Simulation summary

Hg4SeTe3 in P3m1 by DFT-HSE06 => ΔH<sub>f</sub> -0.27 eV atom⁻¹
Cd2Si2As3N in C2 by DFT (LDA) (remark: doubtful: it includes the strain energy of another functional's geometry) => ΔH<sub>f</sub> -0.24 eV atom⁻¹
In<sub>3</sub>LaSc<sub>2</sub> in P4/mmm by rMS-RPBEl (remark: doubtful: it includes the strain energy of another functional's geometry) => ΔH<sub>f</sub> -0.52 eV atom⁻¹
CN<sub>2</sub>Nb<sub>2</sub>Ti in P-3m1 by DFT-PBEsol => ΔH<sub>f</sub> -1.25 eV atom⁻¹
Au<sub>2</sub>GeSnTe<sub>4</sub> in Fmm2 by SCAN+rVV10 (remark: doubtful: it includes the strain energy of another functional's geometry) => ΔH<sub>f</sub> 0.01 eV atom⁻¹
C<sub>2</sub>GeNb<sub>4</sub>Sb in P-6m2 by DFT-HSE06 (remark: doubtful: it includes the strain energy of another functional's geometry) => ΔH<sub>f</sub> -0.60 eV atom⁻¹
Ga5N2As3 in Imm2 by DFT (LDA) (remark: doubtful: it includes the strain energy of another functional's geometry) => ΔH<sub>f</sub> -0.30 eV atom⁻¹
Al<sub>2</sub>Cu<sub>3</sub>O<sub>6</sub>Sc in C2/m by optB88-vdW (remark: doubtful: it includes the strain energy of another functional's geometry) => ΔH<sub>f</sub> -2.44 eV atom⁻¹
HfPtScZn in P4mm by PET-OMAD-S (machine-learned potential) => ΔH<sub>f</sub> -0.71 eV atom⁻¹
AuO<sub>2</sub>Sr in C2/m by DFT-PBEsol => ΔH<sub>f</sub> -1.58 eV atom⁻¹
Ru3Zn in P4/mmm by DFT-r2SCAN => ΔH<sub>f</sub> 0.09 eV atom⁻¹
C<sub>2</sub>GeSnV<sub>2</sub> in P3m1 by RPA@PBEsol (remark: doubtful: it includes the strain energy of another functional's geometry) => ΔH<sub>f</sub> 0.65 eV atom⁻¹
ordered TiTe<sub>2.5</sub>S<sub>0.5</sub> in Pm by HSE06+D3(BJ) => ΔH<sub>f</sub> -0.71 eV atom⁻¹
Pt<sub>3</sub>Ru<sub>2</sub> in R-3m by DFT-HSE06 => ΔH<sub>f</sub> -0.02 eV atom⁻¹
Li<sub>2</sub>NaSSe<sub>8</sub> in Imm2 by DFT-PBEsol => ΔH<sub>f</sub> -0.38 eV atom⁻¹
LiNbO3-type magnesium titanate by DFT-r2SCAN => ΔH<sub>f</sub> -3.27 eV atom⁻¹ [measured: MgTiO3 (R-3): formation enthalpy = -1570 kJ/mol, or -3.26 eV/atom (298 K, Kubaschewski's thermochemical tables)]